DFT results

tetragonal As₂Ca₄O (I4̄2d) by HSE06 → calculated minimum direct band gap 1.53 eV, calculated band gap with SOC 1.52 eV
tetragonal BaCu₂S₂ (I4₁/amd) by HSE06 → calculated minimum direct band gap 2.71 eV, calculated band gap with SOC 2.69 eV; vs experiment: BaCu2S2 (α, Pnma): band gap 2.3 eV
double perovskite Ba₂O₆SbY (Fm3̄m) by HSE06 → calculated minimum direct band gap 5.73 eV, calculated band gap with SOC 5.72 eV
wurtsalt N₂ZnZr by HSE06 → calculated minimum direct band gap 3.94 eV
trigonal strontium zinc niobate (P3̄m1) by HSE06 → calculated minimum direct band gap 4.62 eV
orthorhombic ClNZn₂ (Pna2₁) by HSE06 → calculated minimum direct band gap 3.61 eV; vs experiment: band gap 3.21 eV
tetragonal AsB₂P (I4̄2d) by HSE06 → calculated minimum direct band gap 2.05 eV, calculated band gap with SOC 1.82 eV
cubic F₁₀KY₃ by r²SCAN → calculated minimum direct band gap 7.64 eV
Tl2ZrO3 (Pnma) by HSE06 → calculated minimum direct band gap 2.15 eV
SrBi2Nb2O9 (Cmc21) by HSE06 → calculated minimum direct band gap 3.64 eV, calculated band gap with SOC 3.67 eV; vs experiment: band gap 3.43 eV (powder, UV-visible absorption edge)
orthorhombic BaCdO₂ (Pnma) by HSE06 → calculated minimum direct band gap 2.40 eV, calculated band gap with SOC 2.28 eV
triclinic As₂CaP (P1̄) by HSE06 → calculated minimum direct band gap 0.26 eV, calculated band gap with SOC 0.26 eV
orthorhombic Mg₂N₃Ta (Cmc2₁) by HSE06 → calculated minimum direct band gap 4.33 eV, calculated band gap with SOC 4.14 eV
Hf3GeO8 (I-42m) by HSE06 → calculated minimum direct band gap 6.57 eV, calculated band gap with SOC 6.37 eV
tetragonal MgSe₄Zn₃ (I4̄2m) by HSE06 → calculated minimum direct band gap 2.68 eV, calculated band gap with SOC 2.54 eV
orthorhombic BiGaO₃ (Pcca) by HSE06 → calculated minimum direct band gap 3.17 eV, calculated band gap with SOC 2.91 eV